When undoped Zn3V2O8 (Cmce) is measured, the band gap is 2.96 eV (powder, UV-vis absorption edge with integrating sphere). HSE06 predicts that a platinum atom occupying a vanadium lattice site (Pt<sub>V</sub>) in α-Zn<sub>3</sub>V<sub>2</sub>O<sub>8</sub> (substituted fraction x = 1/4) has a theoretical largest energy gap near the Fermi level of 2.179 eV, a theoretical energy gap between occupied and unoccupied states of 2.179 eV, a total spin magnetic moment of the cell of 1 Bohr magnetons and a largest local spin magnetic moment μ<sub>spin</sub> of 0.375 Bohr magnetons.
HISS gives ordered Hf<sub>0.5</sub>Ti<sub>0.5</sub>Ag<sub>5</sub> (I4/mmm) a theoretical E<sub>gap</sub> of 0.0 eV.
rVV10 gives an indium atom occupying a hafnium lattice site (In<sub>Hf</sub>) in BaPbHf<sub>2</sub>O<sub>6</sub> (Amm2) (substituted fraction x = 1/6) (remark: doubtful: it includes the strain energy of another functional's geometry) a ΔE<sub>sub</sub> of 8.1 eV.
PBEsol predicts that a chromium atom occupying an indium lattice site (Cr<sub>In</sub>) in chalcopyrite AgInSe<sub>2</sub> (I-42d) (substituted fraction x = 1/8) has a ΔE<sub>sub</sub> of 1.3 eV.
PBEsol gives the (0001) surface of Fe3Ir (R-3m) (3.4 Å film) an E<sub>vac</sub> − E<sub>F</sub> of 4.3 eV.
r²SCAN predicts that the (001) surface of Ta2WO6 (P42/mnm) (4.2 Å film) has a surface formation energy of 2.1 J/m^2.
HSE06 gives Zr<sub>3</sub>RhPd<sub>2</sub>Al<sub>3</sub> (10-10) (P-62m) (film thickness 6.2 Å) (remark: doubtful) a DOS near E<sub>F</sub> (about ±0.2 eV) of 0.705 states/eV per atom.
r2SCAN+SOC gives Pt<sub>4</sub>Cu<sub>3</sub> (100) (I4/mmm) (film thickness 6.8 Å) a DOS near E<sub>F</sub> (about ±0.2 eV) of 0.758 states/eV per atom.
SOGGA predicts that Zr3Pt2AuAl3 (P-62m) has a theoretical E<sub>gap</sub> of 0.0 eV.
HSE06 predicts that an oxygen atom occupying a sulfur lattice site (O<sub>S</sub>) (site 3 of 3) in CaPS<sub>3</sub> (P2<sub>1</sub>/c) (substituted fraction x = 1/24) has an a of 6.569 Å, a cell length b of 7.298 Å, a c of 11.17 Å, a mean nearest-neighbor distance d<sub>NN</sub> of the dopant site of 1.522 Å and a relative variation of the volume per atom of -0.904 %.
r²SCAN predicts that Y2Cu8AlGa3 (P-4m2) (remark: doubtful) has a 589 nm extinction coefficient of 3.005.
r²SCAN predicts that a gold atom occupying a silver lattice site (Au<sub>Ag</sub>) (7-fold site) in LaAg<sub>8</sub>Te<sub>6</sub> (R-3) (substituted fraction x = 1/16) has a DOS near E<sub>F</sub> (about ±0.4 eV) of 0.391 states/eV per atom.